First-principles data

crystal, space group, case, theory, result, expt.
IrPt3Sb8, "R-3, no. 148", "substitutional Bi impurity at the Sb site (next to 3 Pt and 1 Sb), 12.5% Bi doping", r2SCAN, "lattice constant a 9.258 angstrom; lattice constant c 11.21 angstrom; doped-site bond distance d_avg, averaged over the 4 nearest neighbours 2.791 angstrom; change in cell volume per atom 1.449 %", -
Rh3Ga2Al2, "R-3m, no. 166", -, r2SCAN, lattice constant a 4.183 angstrom; lattice constant c 20.35 angstrom; mass per unit volume 8.111 g/cm^3; mean nearest-neighbour distance 2.528 angstrom; smallest interatomic separation 2.517 angstrom, -
Zr2GaC, "R3m, no. 160", -, r2SCAN, lattice constant a 3.317 angstrom; lattice constant c 21.45 angstrom; mass per unit volume 6.437 g/cm^3; mean nearest-neighbour distance 2.467 angstrom; smallest interatomic separation 2.278 angstrom, -
theta-Al2Cu, "I4/mcm, no. 140", "substitutional Na impurity at the Al site, 25% Na doping", r2SCAN, "lattice constant a 6.114 angstrom; lattice constant c 5.085 angstrom; doped-site bond distance d_avg, averaged over the 15 nearest neighbours 3.036 angstrom; change in cell volume per atom 9.729 %", -
TaNb2WS8, "Pmm2, no. 25", "substitutional P impurity at the S site (next to 1 Nb and 2 Ta), 1 of 16 replaced", r2SCAN+rVV10, "lattice constant a 3.304 angstrom; unit cell dimension b 12.28 angstrom; lattice constant c 5.721 angstrom; doped-site bond distance d_avg, averaged over the 3 nearest neighbours 2.447 angstrom; change in cell volume per atom 0.060 %", -
MgHg5SeTe5, "P1, no. 1", -, r2SCAN, lattice constant a 4.604 angstrom; unit cell dimension b 9.187 angstrom; lattice constant c 10.20 angstrom, -
plumbic oxide (PbO2), "Pnma, no. 62", "substitutional Si impurity at the Pb site, 1 of 8 replaced", r2SCAN, "lattice constant a 8.223 angstrom; unit cell dimension b 3.402 angstrom; lattice constant c 5.603 angstrom; doped-site bond distance d_avg, averaged over the 7 nearest neighbours 2.019 angstrom; change in cell volume per atom -3.134 %", -
Ti3TaCoAl5, "P4mm, no. 99", -, PBEsol, lattice constant a 2.799 angstrom; lattice constant c 19.11 angstrom, -
ScNb2Al, P4/mmm, "Ti substituting for Sc, 1 in 8", r2SCAN, "lattice constant a 3.998 angstrom; lattice constant c 4.562 angstrom; doped-site bond distance d_avg, averaged over the 12 nearest neighbours 2.926 angstrom; change in cell volume per atom -0.950 %", -
IrRhNi2Al4, -, "(11-20)-oriented film, thickness ≈ 8 Å, indexed as {110} in the underlying cubic cell", PBEsol, lattice constant a 7.190 angstrom; unit cell dimension b 7.191 angstrom; mean nearest-neighbour distance 2.484 angstrom; separation of the outermost nuclei along the surface normal 6.435 angstrom, -
GaS, R-3m, "Ir substituting for Ga, 1 in 14", r2SCAN+D3(BJ), "lattice constant a 3.605 angstrom; lattice constant c 22.96 angstrom; doped-site bond distance d_avg, averaged over the 4 nearest neighbours 2.325 angstrom; change in cell volume per atom -0.204 %", -
Rh3Co7, P-6m2, "Ni substituting for Rh (site 1 of 2), 11.1% Ni", PBEsol, "lattice constant a 2.556 angstrom; lattice constant c 20.28 angstrom; doped-site bond distance d_avg, averaged over the 12 nearest neighbours 2.543 angstrom; change in cell volume per atom -1.182 %", -
Y2Al3Si2, "C2/m, no. 12", -, r2SCAN, lattice constant a 10.17 angstrom; unit cell dimension b 4.040 angstrom; lattice constant c 6.610 angstrom; mass per unit volume 3.925 g/cm^3; mean nearest-neighbour distance 2.636 angstrom; conventional unit cell angle β 101.2 °, "a = 10.22, b = 4.035, c = 6.617 Å (X-ray diffraction, on the paper's own axes)"
ScTl2SbTe4, "P2/m, no. 10", "substitutional Cd impurity at the Tl site (site 1 of 2), 1 of 8 replaced", r2SCAN, "lattice constant a 7.616 angstrom; unit cell dimension b 4.347 angstrom; lattice constant c 8.273 angstrom; doped-site bond distance d_avg, averaged over the 6 nearest neighbours 3.257 angstrom; change in cell volume per atom -1.605 %", -
Nb5Te4, "I4/m, no. 87", -, r2SCAN, lattice constant a 10.38 angstrom; lattice constant c 3.706 angstrom, "a = 10.231, c = 3.719 Å (Ti5Te4 type)"
Sc3GaCN, "P-3m1, no. 164", "substitutional W impurity at the Sc site (next to 3 C), 1 of 18 replaced", r2SCAN, "lattice constant a 3.246 angstrom; lattice constant c 19.45 angstrom; doped-site bond distance d_avg, averaged over the 3 nearest neighbours 1.970 angstrom; change in cell volume per atom -1.552 %", -
yttrium vanadate (YVO4), "Cmcm, no. 63", -, r2SCAN, lattice constant a 5.781 angstrom; unit cell dimension b 8.640 angstrom; lattice constant c 7.164 angstrom, -
TaSe2H, "Cm, no. 8", -, HSE06+D3, lattice constant a 3.398 angstrom; lattice constant c 20.26 angstrom; mass per unit volume 8.361 g/cm^3; mean nearest-neighbour distance 2.291 angstrom; average bond length from Ta to its 3 closest atoms 1.962 angstrom, -
AuCuIn2Te4, "Fmm2, no. 42", -, r2SCAN, lattice constant a 8.972 angstrom; unit cell dimension b 8.978 angstrom; lattice constant c 12.62 angstrom; mass per unit volume 6.536 g/cm^3; mean nearest-neighbour distance 2.661 angstrom; average bond length from Cu to its 4 closest atoms 2.577 angstrom, -
iron tetraboride (FeB4), "P6_3/mmc, no. 194", "substitutional Al impurity at the B site (7-fold site), 1 of 32 replaced", PBEsol, "lattice constant a 2.892 angstrom; lattice constant c 10.04 angstrom; doped-site bond distance d_avg, averaged over the 7 nearest neighbours 2.113 angstrom; change in cell volume per atom 3.680 %", -
ilmenite cadmium metastannate, -, "substitutional P impurity at the Sn site, 1 of 8 replaced", r2SCAN, "lattice constant a 5.427 angstrom; lattice constant c 15.17 angstrom; doped-site bond distance d_avg, averaged over the 6 nearest neighbours 1.753 angstrom; change in cell volume per atom -1.602 %", -
Co5Ni3Si4, "Pm, no. 6", -, r2SCAN, lattice constant a 4.866 angstrom; unit cell dimension b 3.668 angstrom; lattice constant c 6.995 angstrom, -
Al4PAsSb2, I-4, "Pb substituting for Al, 1 in 16", r2SCAN, "lattice constant a 5.923 angstrom; lattice constant c 11.78 angstrom; doped-site bond distance d_avg, averaged over the 4 nearest neighbours 2.839 angstrom; change in cell volume per atom 2.249 %", -
LaIrAl2, "R3m, no. 160", -, r2SCAN, lattice constant a 4.364 angstrom; lattice constant c 16.01 angstrom, -